First-principles data

ZrSnS4 (space group P2/m) was studied in PET-OMat-S+D3(BJ) (machine-learned potential), where its isotropic shear modulus μ (Hill approximation) equals 23.05 GPa, its E_VRH equals 58.04 GPa and its Poisson's ratio (Voigt–Reuss–Hill average) equals 0.259.
Within HSE06@PBE, an isolated sheet of Mg2ClBr3 (space group P2/m) (number of layers: 2) is found to have a calculated lowest direct band-gap energy E_dir of 5.968 eV.
The (101) surface plane of HfO2 (hafnium(IV) oxide) (space group P42/nmc) (8.8 Å thick film) was studied in GGA-PBEsol, where its calculated band gap equals 4.32 eV. When bulk HfO2 (phase not stated) is measured, the band gap is 5.8 eV (approximate).
Within PET-OMAD-S+D3(BJ) (machine-learned potential), an isolated sheet of WMoS2Te2 (space group Cm) (number of layers: 3) is found to have an energy of cleavage of 0.89 J m⁻².
the rutile titanium(IV) oxide(100) surface (space group P42/mnm) (4.6 Å thick film) was studied in GGA-PBE, where its E_vac − E_VBM equals 7.98 eV. When TiO2 (P42/mnm) is measured, the ionisation energy is 8 eV ((110) face).
Within GGA-PBEsol, Ag4CaCdN2I2 (space group I4/mmm) (remark: doubtful: the cell and its end members may not have kept one structure) is found to have an energy of mixing ΔE_mix (reference states: Ag2CaNI and Ag2CdNI, both in space group P4/mmm) of -22.19 meV/atom.
Within r²SCAN, a neutral interstitial H atom in Zr2TaC2N (space group I4/mmm) (30-atom supercell) is found to have a density of states N(E) averaged over approximately EF ± 0.4 eV of 0.251 states/eV per atom.
Co4CuSi7 (space group P-43m) was studied in MACE-MPA-0 (machine-learned potential), where its mean atomic volume equals 13.0 Å3/atom.
PtPd2NiSi3Ge (space group Pm) was studied in GGA-PBE, where its density of states N(E) averaged over approximately EF ± 0.4 eV equals 0.274 states/eV per atom.
A substitutional Ga impurity at the Si site in dinickel orthosilicate spinel (1 in every 4 substituted) was studied in GGA-PBEsol, where its net μ_spin per cell equals 15 μ_B and its maximum local spin moment equals 1.514 μ_B.
Within GGA-PBE, cubic perovskite SrFeO3 (space group Pm-3m) is found to have a density of states N(E) averaged over approximately EF ± 0.4 eV of 0.247 states/eV per atom, a spin polarization ratio near the Fermi energy of -29.00 % and a maximum local spin moment of 2.912 μ_B. In experiments on SrFeO3 (Pm-3m), the ordered moment is 2.7 μB (cubic perovskite, for Fe, spiral order, near-stoichiometric oxygen).
the GaAlAs2(100) surface (space group Pmn21) (4.0 Å thick film) was studied in SevenNet-l3i5 (machine-learned potential), where its surface formation energy equals 0.51 J m⁻².
Within PBE+D3(BJ), a substitutional Nb impurity at the Mo site in TaMoS4 (space group P-6m2) (-1.2% biaxial strain in the (0001) plane, 1/4 doping) (remark: doubtful) is found to have a density of states N(E) averaged over approximately EF ± 0.4 eV of 0.459 states/eV per atom.
the rock-salt titanium(III) nitride(110) surface (5.9 Å thick film) was studied in PW91, where its calculated band gap equals 0.00 eV. As measured, bulk TiN (rock-salt (B1), Fm-3m) has a band gap of 0 eV (a metal, no gap).
Within PET-MAD-S 1.6 (machine-learned potential), a substitutional Cd impurity at the Al site (4-fold site) in Pt2TiAl6 (space group C2/m) (1 in every 24 substituted) is found to have a ΔE_sub of 1.57 eV.
InAl2P3 (space group P3m1) was studied in PBE+D3 (remark: doubtful: it includes the strain energy of another functional's geometry), where its formation enthalpy equals -0.51 eV per atom.